HSE06 gives Pb2SnTiS6 (space group Amm2) a computed band gap of 1.91 eV.

PBE0@PBE gives Sr2ZrSnO6 (space group I4/m) (on the lattice of Ba2ZrSnO6) a computed band gap of 6.19 eV.

PBE0 predicts that Pb4S3Se (space group R-3m) (-2% biaxial strain in the (0001) plane) has a computed band gap of 0.86 eV.

PBE0@PBE predicts that SnMgO2 (space group P21/m) (-1.5% biaxial strain in the (001) plane) has a computed band gap of 3.18 eV.

revPBE gives TiMo7 (space group C2/m) (-3% uniaxial strain along [001]) a computed band gap of 0.00 eV.

HSE06@PBE gives spinel Y2CdS4 (+1% biaxial strain in the (001) plane, other dimensions held) a computed band gap of 2.14 eV.

LDA predicts that SnSiO4 (space group P-3m1) has a computed band gap of 1.56 eV.

GW (G₀W₀@LDA) predicts that rock-salt AgBr (space group Fm-3m) (+1% biaxial strain in the (111) plane, other dimensions held) has a computed band gap of 1.87 eV. Measurements on unstrained AgBr (Fm-3m) find a band gap of 2.5 eV (powder, UV-vis diffuse reflectance).

PW91 gives η-Fe5Si3 (-2% biaxial strain in the (0001) plane) a computed band gap of 0.00 eV. When unstrained Fe5Si3 (P63/mcm) is measured, the band gap is 0 eV (metallic, no gap).

HSE03 gives Ba2ZrTiO6 (space group Fm-3m) (+2% biaxial strain in the (001) plane) a computed band gap of 3.51 eV. Measurements on unstrained Ba2ZrTiO6 (alloy, Pm-3m) find a band gap of 3.3 eV (diffuse reflectance).

PBE0 predicts that YScInN3 (space group P3m1) has a computed band gap of 2.97 eV.

LDA gives tetragonal BiOBr (space group P4/nmm) a computed band gap of 1.97 eV. In the lab, it shows a band gap of 2.75 eV (indirect).

RPBE predicts that tetragonal Pt2Si (+0.8% biaxial strain in the (110) plane) has a computed band gap of 0.00 eV.

PBE gives LiAlO2 (space group Cmmm) a computed band gap of 4.06 eV.

SCAN gives MnCoPd3Fe3 (space group Pmm2) a computed band gap of 0.00 eV.

revPBE predicts that MoAl2 (space group I4/mmm) has a computed band gap of 0.00 eV. Experimentally, MoAl2 (phase not stated) has a band gap of 0 eV (metallic, no gap).

HSE06 gives half-Heusler TiPtGe (-0.5% biaxial strain in the (111) plane) a computed band gap of 1.64 eV.

rSCAN gives HgB2CGe (space group Pmn21) a computed band gap of 0.00 eV.

LDA predicts that FeO (space group Fm-3m) (+2% biaxial strain in the (001) plane) has a computed band gap of 0.00 eV.

PBEsol predicts that a two-dimensional structure of Sb2Te3 has a computed band gap of 0.73 eV.

PBEsol predicts that MnCoPd3Cu3 (space group Pmm2) has a computed band gap of 0.00 eV.

rSCAN predicts that diamond cubic Si (space group Fd-3m) has a computed band gap of 0.78 eV. Measurements on it find a band gap of 1.12 eV (adamantine, 300 K).

HSE06@PBE gives wurtzite BN (-1.2% uniaxial strain along [1-100]) a computed band gap of 6.51 eV. Experiment gives unstrained BN (phase not stated) a band gap of 6.0 eV.

GW (G₀W₀@PBE) predicts that tetragonal PbTiO3 (space group P4mm) (-1% biaxial strain in the (001) plane) has a computed band gap of 3.57 eV.